- MgPd12Ag3 (space group P4/mmm, No. 123): DFT (r2SCAN) L* value 83, CIELAB a* 1, CIE 1976 b* coordinate 3, C* value in CIELAB color space 3
- K2RhF8 (space group C2/m): hybrid DFT (HSE06) calculated bandgap energy 2.16 eV
- pyrochlore iridate Nd2Ir2O7: hybrid DFT (HSE06) (remark: 4f levels left out) calculated bandgap energy 0.00 eV [lab value: band gap = 0.04 eV (pyrochlore, 5 K, optical conductivity)]
- Sr3Au4Si4 (space group Immm, No. 71): DFT (r2SCAN) Sr 4d contribution to N(EF) in states per eV per Sr atom 0.47, Au 5d contribution to N(EF) in states per eV per Au atom 0.12, Si 3p contribution to N(EF) in states per eV per Si atom 0.53
- MnRh2IrS8 (space group P2/m, No. 10): DFT (r2SCAN) largest sphere-integrated spin magnetic moment 0.78 μB
- CaNi2Sb (space group R-3m, No. 166): DFT (r2SCAN) (remark: metallic, and in good metals electrons carry most of the heat) ratio of bulk modulus to shear modulus 2.17, longitudinal sound velocity 4.49 km s⁻¹, transverse speed of sound 2.40 km s⁻¹, average speed of sound 2.68 km s⁻¹, θD 297 K, minimum phonon thermal conductivity 0.71 W m-1 K-1
- MnAuCl4 (space group C2/c, No. 15): r²SCAN+U+rVV10 effective electron mass at 12° to the [10−1] direction 4.3 m₀, effective electron mass at 19° to the [101] direction 9.1 m₀, effective mass of electrons along the crystallographic b axis 12 m₀
- Cu2CoTi3S8 (space group R-3m, No. 166): DFT (r2SCAN) magnetic moment on the copper atom -0.04 μB, magnetic moment on the cobalt atom 0.71 μB, magnetic moment on the titanium atom 0.14 μB
- BiCr2WO8 (space group Cmmm, No. 65): r²SCAN+U atomic volume 11.4 Å³ per atom
- Mg3AuAl3Ge2 (space group P-62m, No. 189): DFT (r2SCAN) elastic constant C11 156 GPa, elastic constant C12 53.8 GPa, elastic constant C13 39.1 GPa, elastic constant C33 173 GPa, elastic constant C44 37.2 GPa
- C15H16AgN3O3S (space group P-1, No. 2): r²SCAN+rVV10 hole effective mass along c 2.3 m₀, hole effective mass mh* at 14° from the (100) normal 21 m₀
- PdAs2 (palladium diarsenide) (space group Pa-3, No. 205): DFT (r2SCAN) absorption cross section per unit volume of a small sphere in water from 400 to 700 nm 8.6 μm²/μm³, absorption cross section per unit volume of a small sphere in water from 700 to 1350 nm 2.9 μm²/μm³
- BaCu6P2 (space group P4/mmm, No. 123): DFT (r2SCAN) shear modulus 32.8 GPa, modulus of elasticity 86.9 GPa, Poisson's coefficient ν 0.33, calculated density 6.69 g/cc, bulk modulus 83.5 GPa, universal anisotropy index A^U 3.0
- RbKCrS3 (space group C2/c, No. 15): r²SCAN+rVV10 3p orbital population per S atom (occupied states) 4.8, occupied S 3p band center relative to the valence band maximum -2.23 eV
- CaLaMg (space group I4mm): DFT (r2SCAN) 5d orbital population per La atom (occupied states) 2.8, lanthanum 5d band centre (filled states only, Fermi level at zero) -0.83 eV, 4f orbital population per La atom (occupied states) 0.1, lanthanum 4f band centre (filled states only, Fermi level at zero) -0.51 eV
- Sr2Mg2P3 (space group C2/m, No. 12): DFT (r2SCAN) elastic constant C44 38.7 GPa, elastic constant C55 39.4 GPa, elastic constant C66 36.6 GPa, elastic constant C15 -5.7 GPa, elastic constant C25 4.0 GPa, elastic constant C35 -6.3 GPa
- NbFe3Al2 (space group C2/m): DFT (r2SCAN) Nb 4d contribution to N(EF) in states per eV per Nb atom 0.29, Fe 3d contribution to N(EF) in states per eV per Fe atom 0.91, Al 3p contribution to N(EF) in states per eV per Al atom 0.18
- Sc2Pt4AlSn (space group Amm2, No. 38): DFT (r2SCAN) atomic volume 17.6 Å³ per atom
- ScCo2Ge2 (space group I4/mmm): DFT (r2SCAN) atomic volume 14.6 Å³ per atom
- C36H26N8 (space group P-1, No. 2): r²SCAN+rVV10 shifted to the HSE06 gap real part of the refractive index at 589 nm with the electric field 37° off the b axis 1.70, refractive index at 42° from [001] at a wavelength of 589 nm 2.09, real part of the refractive index at 589 nm with the electric field 55° off the b axis 2.48
- TiCo2Ir (space group P4/mmm, No. 123): DFT (r2SCAN) magnetization M 0.70 μ_B/atom
- K2Hg(SO4)2 (space group R-3m, No. 166): DFT (r2SCAN) me* (∥ ab) 0.44 m₀, me* along c 1.4 m₀
- Ca2LaIr9 (space group R-3m, No. 166): DFT (r2SCAN) heat of formation -0.42 eV per atom
- Tl2Fe2O7 (space group R-3m, No. 166): r²SCAN+U closest Fe–O contact distance 1.90 Å, closest Tl–O contact distance 2.15 Å